| formula | space group | case | method | remark | result | measured |
|---|---|---|---|---|---|---|
| BST 50/50 | Amm2, orthorhombic | - | PW91 | doubtful | hole mass (harmonic mean over directions) 1.171 m_e | - |
| In5P3As2 | I-4m2, tetragonal | - | MACE-MPA-0 (machine-learned potential) | - | lowest optical phonon at the zone centre (negative if imaginary) 47.71 cm⁻¹ | - |
| Al3As2PO12 | C2 | +0.8% uniaxial strain along [001] | DFT (PBE) | - | volume 14.4 Å³ per atom | - |
| Mn | Fmmm | - | vdW-DF2 | - | magnetic moment 0.00 μB per atom | - |
| SnIn5AgCu | P4mm, tetragonal | under 1.5 GPa pressure | DFT-LDA | doubtful | density of states within about 0.2 eV of the Fermi level 0.350 states/eV per atom | - |
| Mo3WTe8 | Pmm2, orthorhombic | - | rVV10 | - | formation energy -0.13 eV per atom | - |
| AlIn2As2Sb | P3m1, trigonal | - | DFT (PBE) | without LO-TO splitting | highest zone-center phonon 328 cm⁻¹ | - |
| B1 silver monofluoride | - | - | PET-MAD-S 1.6 (machine-learned potential) | - | volume 14.9 Å³ per atom | volume 14.89 Å³/atom (diffraction) |